Simulation summary

GaSn (P6_3mc) by GGA-PBE => mean atomic volume 30 Å³ per atom
GaInS2 (R3m), using the InGaSe2 cell parameters by HSE06@PBE => calculated energy band gap 1.1 eV
RbSn2N3O12 (R-3) by MACE-MPA-0 (machine-learned potential) (remark: without LO-TO splitting) => top zone-centre optical mode 889 cm⁻¹
ZrTaC (P3m1), using the TaVC cell parameters by r²SCAN => mean distance to the closest neighbouring atom 2.123 Å, ⟨d⟩ from the Zr site to its 3 NNs 2.176 Å
Zn2Cd3Mg3O8 (Pmm2) by GGA-PBE => enthalpy of formation -1.7 eV per atom
bismuth telluride (Bi2Te3) (R-3m), (0001) plane strained biaxially by +2.4% by MACE-MPA-0+D3(BJ) (machine-learned potential) => lowest q = 0 optical phonon frequency ν_opt (minus sign if imaginary) 42.79 cm⁻¹
GdH3O3 (P63/m) by GGA-PBE => largest atomic spin magnetic moment 6.792 μ_B
KNaNiF4 (I4mm), +2% uniaxial strain along [110] by PET-OMat-S+D3(BJ) (machine-learned potential) => mean atomic volume 14 Å³ per atom
Sn2ZrS6, 2D form by GGA-PBE => mean distance to the closest neighbouring atom 2.580 Å, separation of the outermost nuclei along the surface normal 2.973 Å, a 3.688 Å, length of lattice vector b 19.33 Å, ⟨d⟩ from the Zr site to its 6 NNs 2.591 Å
ZnAu (Pm-3m), using the MnZn cell parameters by WC => density of states N(E) averaged over approximately E_F ± 0.2 eV 0.202 states/eV per atom, mean Fermi velocity ⟨v_F⟩ 15.49 10⁵ m/s
double perovskite FeCrLa2O6 (R-3), uniaxial strain ∥ [1-100]: +3%, transverse dimensions constant by GGA-PBEsol => largest atomic spin magnetic moment 3.777 μ_B, elastic strain energy 8.677 meV per atom, axial stress under uniaxial loading (tensile positive) 8.351 GPa
AlYSc2O6 (R32) by SevenNet-l3i5+D3(BJ) (machine-learned potential) => lowest q = 0 optical phonon frequency ν_opt (minus sign if imaginary) -212.8 cm⁻¹
FeB-type YPt (Pnma), -1.2% uniaxial strain along [001] by r²SCAN => mean atomic volume 22 Å³ per atom
ZnBe5 (P6/mmm), using the Be5Sc cell parameters by PET-OMAD-S (machine-learned potential) => second-order elastic constant C44 79.86 GPa, Hill-averaged Poisson ratio 0.173, aggregate compressional wave velocity V_P 7.017 km s⁻¹, shear sound speed (polycrystalline) 4.413 km s⁻¹, Debye temperature (elastic) 665.8 K
hexagonal lithium peroxide, (0001) plane strained biaxially by +0.75% by PBE0@PBE => calculated energy band gap 5.2 eV; vs experiment: unstrained LiO (P63/mmc): optical gap 3.0 eV (powder, 295 K, UV/Vis diffuse reflectance)
CuBiO2 (Immm), -0.75% biaxial strain in the (010) plane by vdW-DF-C09 => effective mass of electrons 0.33 m_0